DFT results

In the lab, bulk Pb (phase not stated) shows a band gap of 0 eV (a metal, no gap).
Q: What does LDA give for the (0001) surface of hcp Pb (P63/mmc) (17.5 Å film)?
A: The calculated bandgap is 0.0 eV.

Q: What does HSEsol give for AsVO$_{4}$ (Cmcm) (remark: doubtful: the step to a band edge, which was taken from another method's bands, may not hold here)?
A: The calculated bandgap is 2.8 eV.

Task: estimate the PBE result for the (100) surface plane of Al$_{3}$Ag (C2/m) (d$_{slab}$ = 9.6 Å).
Answer: calculated bandgap 0.0 eV

Measurements on bulk HfSe2 (P-3m1) find a band gap of 1.1 eV.
Q: What does PBE give for a nanosheet of 1T-HfSe$_{2}$ (3L)?
A: The calculated bandgap is 0.4 eV.

Task: estimate the HSE06@PBE result for a nanosheet of PtSnSSe$_{3}$ (C2/m) (1-layer slab).
Answer: calculated bandgap 1.4 eV

When BP (F-43m) is measured, the band gap is 2.0 eV (300 K).
Q: What does vdW-DF-C09 give for zinc-blende BP (F$\bar{4}$3m)?
A: The calculated bandgap is 1.2 eV.

Task: estimate the PBE result for monoclinic NbAlO$_{4}$ (C2/m).
Answer: calculated bandgap 3.6 eV

Q: What does PBE give for Ga$_{3}$AlNb$_{2}$Sc$_{2}$Sb$_{4}$ (Cm)?
A: The calculated bandgap is 0.0 eV.

Task: estimate the LDA result for a nanosheet of GaTlSeTe (P6$_{3}$mc) (2L).
Answer: calculated bandgap 0.0 eV

Q: What does RPBE give for Al$_{2}$B$_{4}$PN$_{5}$ (C222)?
A: The calculated bandgap is 2.2 eV.

Q: What does PBE0 give for In$_{3}$ScO$_{6}$ (R3)?
A: The calculated bandgap is 4.2 eV.

Q: What does PBEsol give for the (001) surface plane of MgK$_{2}$H$_{2}$F$_{2}$ (I4/mmm) (d$_{slab}$ = 13.3 Å)?
A: The calculated bandgap is 3.6 eV.

Task: estimate the PBE result for the (010) surface plane of ZnCdO$_{2}$ (Pmn2$_{1}$) (d$_{slab}$ = 12.2 Å).
Answer: calculated bandgap 0.0 eV

Task: estimate the PBE result for HgGa (P2$_{1}$3).
Answer: calculated bandgap 0.0 eV

Task: estimate the PBE result for a nanosheet of ZrHfSe$_{6}$ (Pm) (1-layer slab).
Answer: calculated bandgap 0.2 eV

Task: estimate the PBE0@PBE result for Sn$_{3}$GeSSe$_{7}$ (Pm) (remark: doubtful: the step to a band edge, which was taken from another method's bands, may not hold here).
Answer: calculated bandgap 1.3 eV